Cu2CrO4 (Fd-3m) / HSE06 / calculated energy gap: 1.13 eV
NaFeVS3 (P21/m) / HSE06 / calculated energy gap: 1.63 eV
Ca5Si2P (I4/mcm) / r²SCAN / calculated energy gap: 0.35 eV
LiBa3Mo2O9 (P-3m1) / HSE06 / calculated energy gap: 0.15 eV
monoclinic nickel diphosphide (No. 15), at the r²SCAN equilibrium geometry / G₀W₀@HSE06 / calculated energy gap: 0.97 eV; vs lab value: optical gap 0.73 eV (300 K, direct)
BaCuSeF (No. 129), at the r²SCAN equilibrium geometry / G₀W₀@PBE / calculated energy gap: 2.81 eV; vs lab value: band gap 3.0 eV (298 K, bulk sample, undoped)
Ruddlesden–Popper Sr3Ti2O7 (I4/mmm), on the r2SCAN structure / G₀W₀@PBE / calculated energy gap: 3.67 eV; vs lab value: band gap 3.44 eV (powder, 295 K, diffuse reflectance)
Cs2Hg2NiBr8 (No. 12) / HSE06 / calculated energy gap: 2.96 eV
RbCuZrS3 (No. 63), at the r²SCAN equilibrium geometry / G₀W₀@HSE06 / calculated energy gap: 1.91 eV; vs lab value: band gap 1.44 eV (diffuse reflectance)
Ag2HgGeSeS3 (No. 8) / GW (G₀W₀@r²SCAN) / calculated energy gap: 1.13 eV
TiGe2O6 (No. 15) / GW (G₀W₀@r²SCAN) / calculated energy gap: 5.82 eV
sodium hexatitanate (No. 12), at the r²SCAN equilibrium geometry / G₀W₀@r²SCAN / calculated energy gap: 4.72 eV; vs lab value: band gap 3.5 eV (powder)
yttrium orthovanadate (No. 141), at the r²SCAN equilibrium geometry / G₀W₀@HSE06 / calculated energy gap: 5.30 eV; vs lab value: band gap 3.5 eV
TlNp2Br8 (P-1) / HSE06 / calculated energy gap: 0.89 eV
Ag2GeS3 (Cmc21), on the r2SCAN structure / G₀W₀@HSE06 / calculated energy gap: 2.17 eV; vs lab value: optical gap 2.04 eV (extrapolated as for an indirect gap, at an unstated temperature, by diffuse reflectance, on a polycrystalline sample)
Mg3RuO6 (No. 148) / HSE06 / calculated energy gap: 0.68 eV